Simulation summary

Calculations on body-centered cubic columbium ([001] axis strained uniaxially by -0.75%) with HSE06 yield a N(E) within ~0.2 eV of E_F of 1.241 states/eV per atom and a mean Fermi velocity ⟨v_F⟩ of 6.752 10⁵ m/s.
Calculations on I4 K2 Se1 [I4/mmm] (shear strain of +1.12% between the [001] and [110] directions) with HSE06 yield a theoretical smallest valence-to-conduction band gap at the same k-point of 2.295 eV.
With LDA, we obtain for barium cuprate [Cmcm] (remark: doubtful: the run may have ended in a false, metastable or unconverged electronic or spin state) a N(E) within ~0.2 eV of E_F of 0.960 states/eV per atom and a highest spin moment of any atom of 0.000 μB.
Calculations on S1 Sc2 Se2 [Immm] ((001)-plane biaxial strain: -1.5%) with PBEsol yield a mean atomic volume of 22 Å³ per atom.
Calculations on MgMoN2 [P63/mmc] (-1% uniaxial strain along [0001]) with PBEsol yield an energy relative to the unstrained structure of 1.621 meV atom⁻¹ and an axial stress under uniaxial loading (tensile positive) of -5.199 GPa.
With PBEsol, we obtain for Nb6Cu3Ag [Amm2] (-0.75% biaxial strain in the (010) plane) a N(E) within ~0.2 eV of E_F of 0.603 states/eV per atom, an energy relative to the unstrained structure of 1.592 meV atom⁻¹ and an average of the two in-plane principal stresses (tension taken as positive) of -2.304 GPa.
Calculations on Cu1 Li1 S1 [F-43m] with PET-OMat-S (machine-learned potential) yield a formation enthalpy of -0.7 eV atom⁻¹.
With r²SCAN, we obtain for Se2 Sn3 Te1 [C2/c] a mass per unit volume of 6.143 g cm⁻³, a mean NN distance of 2.992 Å, a lattice parameter a of 7.474 Å, a unit cell dimension b of 13.11 Å, a unit-cell edge length c of 7.522 Å and a cell angle beta (conventional cell) of 109.7 deg.
Calculations on Cd1 F4 Rb2 [I4/mmm] with SevenNet-0 (machine-learned potential) yield a lowest q = 0 optical phonon frequency ν_opt (minus sign if imaginary) of 47.81 cm⁻¹.
With PBEsol+D3, we obtain for RbLiTeBr6 [P312] (remark: doubtful: it relaxed to a cell whose proportions differ from the given one's by over 8%) a formation enthalpy of -1.3 eV atom⁻¹.
Calculations on Fr2CuAgO4 [Amm2] (+1% uniaxial strain along [100]) with HSE06 yield a lattice parameter a of 5.759 Å, a unit cell dimension b of 5.507 Å, a unit-cell edge length c of 12.44 Å, a mass per unit volume of 5.734 g cm⁻³, a mean NN distance of 2.144 Å and a minimum distance from O to its nearest neighbors of 1.828 Å.
With PBEsol, we obtain for magnesium telluride [F-43m] ([110] axis strained uniaxially by -1%) a lowest q = 0 optical phonon frequency ν_opt (minus sign if imaginary) of 238.8 cm⁻¹, an average lattice thermal conductivity at 300 K of 10.68 W/(m K) and a direction-averaged lattice contribution to the thermal conductivity at 300 K with every element isotopically pure of 11.02 W/(m K).
With PBEsol, we obtain for Be1 Mg3 S4 [I-42m] a mean atomic volume of 20 Å³ per atom.
Calculations on Br6 Cu2 Mo1 [R-3] with PBEsol+DMFT yield a max. long-lived d moment (PM state) of 2.719 μB and a highest instantaneous on-site magnetic moment of the d electrons of 2.974 μB.
Calculations on Cl3 F3 Fr2 Ga1 Na1 [Fmm2] with r²SCAN+D3(BJ)-ATM yield a theoretical electronic band gap of 4.3 eV.
Calculations on ordered SrZr0.5Ti0.5O3 [C2/m] with PBEsol yield a formation enthalpy of -3.3 eV atom⁻¹.
With r²SCAN, we obtain for N2 Ta3 [R-3c] an e-ph resistivity at 300 K (I ∥ ab) of 49.34 μΩ-cm, a c-axis ρ_e-ph at 300 K of 42.80 μΩ-cm, an electron-phonon interaction constant lambda of 0.781 and an electronic MFP λ_e (T = 300 K) of 2.877 nm.
Calculations on Ge1 P1 Te3 [R-3] ((0001)-plane biaxial strain: +3%) with rVV10 (remark: without LO-TO splitting) yield a highest optical phonon frequency at Γ of 264 cm⁻¹.
Calculations on KRbTl2O2 [Cm] (-1.6% biaxial strain in the (010) plane) with TPSSh yield a theoretical electronic band gap of 1.8 eV.
With r²SCAN, we obtain for K2Pb2S3 [C2/m] a mean atomic volume of 33 Å³ per atom.
With r²SCAN, we obtain for KAuI2 [C2/m] an average distance from the K site to its 2 nearest neighbors of 3.566 Å.
Calculations on Ir3Au [Cmmm] with LDA yield a N(E) within ~0.2 eV of E_F of 1.410 states/eV per atom and a mean Fermi velocity ⟨v_F⟩ of 3.536 10⁵ m/s.
With PET-OMat-S (machine-learned potential), we obtain for ordered PbZnS0.5Te1.5 [Pm] a mean atomic volume of 31 Å³ per atom.
Calculations on Li1 Mg1 O4 V1 [Cmcm] (10 GPa) with r²SCAN yield a mean atomic volume of 10 Å³ per atom. Measurements on Li1 Mg1 O4 V1 (Cmcm) at ambient pressure find a volume of 10.80 Å³/atom (293 K, diffraction).